Calculated properties

r²SCAN predicts that the (010) face of orthorhombic RbCu₂VS₄ (Ama2, No. 40) has an ionization energy of 4.34 eV.

r²SCAN gives orthorhombic RbLiO (Pnma, No. 62) an atomic volume of 16.9 Å³ per atom. When it is measured, the volume is 17.11 Å³/atom (diffraction).

r²SCAN predicts that the (311) face of cubic CuCdP (F4̄3m, No. 216) has a γ_surf of 0.26 J/m2.

the RPA on formation and cohesion (on r2SCAN's orbitals) gives hexagonal Co₇Zn (P6̄m2, No. 187) a RPA cohesive energy of 3.79 eV per atom.

r²SCAN gives the (001) face of tetragonal W₂Al (P4₂/mnm, No. 136) a work function of 4.19 eV.

r²SCAN gives tetragonal Cs₂PBr₅ (I4mm, No. 107) a formation energy per atom of -1.22 eV per atom.

r²SCAN predicts that orthorhombic K₂CuVS₄ (Fddd, No. 70) has a shear modulus of 12 GPa and an elastic modulus of 32 GPa.

HSE gives orthorhombic perovskite ScAlO₃ a calculated band-gap energy of 6.57 eV.